First-principles data

| crystal | space group | system | theory | result | experimental value |
|---|---|---|---|---|---|
| Cu2SiSSe2 | Cmc2_1 | (100) facet, 5.7 Å film | GW (G0W0@r2SCAN) | calculated minimum direct band gap 3.117 eV | - |
| Lu2Te3 | Fddd | (001) facet, 6.3 Å film | HSE06 | calculated minimum direct band gap 1.884 eV | - |
| BaSn2Te3 | Pmc2_1 | - | r2SCAN+SOC | calculated minimum direct band gap 0.737 eV | - |
| InGaTe3 | C2 | (100) surface, 6.4 Å film | HSE06 | calculated minimum direct band gap 1.193 eV | - |
| Sb6Se2Te7 | Cm | 2D sheet, 2 layers | HSE06+D3 | calculated minimum direct band gap 0.745 eV | - |
| WMoS3Se | C2/m | 2D sheet, 2 layers | HSEsol | calculated minimum direct band gap 1.981 eV; reciprocal of the direction-averaged inverse hole effective mass 1.161 m₀ | - |
| AgCd2GaS4 | I-42m | (100) facet, 11.5 Å film | HSE06 | calculated minimum direct band gap 2.284 eV | bulk AgCd2GaS4 (Pmn21): band gap = 2.28 eV (single crystal, 297 K, optical absorption edge) |
| BeZnGe2As4 | I-4 | - | HSE06 | calculated minimum direct band gap 1.567 eV | - |